First-principles data

Calculations on orthorhombic GaAlBN3 (No. 44) with r2SCAN yield a lowest optical phonon at the zone centre (negative if imaginary) of 209.0 cm⁻¹, a mean lattice thermal conductivity at 300 K of 32.58 W/(m K) and a mean lattice thermal conductivity at 300 K with a single isotope of each element of 33.47 W/(m K). Calculations on monoclinic AgAuNi10 (No. 12) with vdW-DF-cx yield a net moment of 0.44 μB per atom. Calculations on Ge3Si3C2 (R3m) with LDA yield a density of states within about 0.2 eV of the Fermi level of 0.139 states/eV per atom. With PBEsol, we obtain for rhombohedral ordered Ta0.5Nb1.5V3Al (No. 160) a density of states within about 0.4 eV of the Fermi level of 1.064 states/eV per atom, a shear modulus (Hill average) of 72.93 GPa, a Young's modulus (Hill average) of 193.4 GPa, a highest zone-centre vibration of the computed cell of 460.0 cm⁻¹, an energy of mixing from Nb2V3Al and Ta2V3Al in the R-3m structure of 0.157 meV/atom and a Poisson's ratio (Hill average) of 0.326. With r²SCAN+SOC, we obtain for Rb2PoCl6 (Fm-3m) an energy of formation of -1.51 eV per atom. With HISS, we obtain for CdAlAsSe (R3m) a calculated band gap of 2.36 eV. With PBEsol, we obtain for tetragonal SrPb2Bi (No. 123) (+1.6% (110) biaxial strain, out-of-plane dimension fixed) a lowest optical phonon at the zone centre (negative if imaginary) of 28.24 cm⁻¹. With r²SCAN+rVV10, we obtain for trigonal IrTeCl (No. 156) a volume of 23.9 Å³ per atom. Calculations on hexagonal HfZrCSe (No. 186) (same cell size and shape as HfZrCS) with r2SCAN yield a mean distance to the nearest neighbour of 2.382 Å and a mean distance from the Se site to its 6 nearest neighbours of 2.705 Å. Calculations on tetragonal ThNBr (No. 129) with HSE06 (remark: doubtful: it relaxed to a cell whose proportions differ from the given one's by over 8%) yield a calculated smallest direct gap of 4.226 eV. Calculations on orthorhombic Hf2N (No. 58) with HSE06 yield a density of states within about 0.2 eV of the Fermi level of 0.312 states/eV per atom. With LDA, we obtain for Na2MgHgF6 (R3) (+1% uniaxial strain along [1-100], other dimensions held) an energy relative to the unstrained cell of 0.448 meV/atom and a uniaxial stress, positive in tension of 1.115 GPa. With HISS, we obtain for orthorhombic MgGa2SnN4 (No. 25) a bulk modulus of 173 GPa. With HSEsol, we obtain for orthorhombic Ba2IrO3 (No. 71) a lowest optical phonon at the zone centre (negative if imaginary) of 86.11 cm⁻¹. With HSE06+D3, we obtain for WMoSe4 (Cm) (at 6 GPa) a calculated band gap of 1.08 eV. In experiments on Mo0.5W0.5Se2 (monolayer, P63/mmc), the optical gap is 1.57 eV (monolayer, 300 K, photoluminescence). With AM05, we obtain for Cd4SSe2Te (R3m) an energy of formation of -0.52 eV per atom.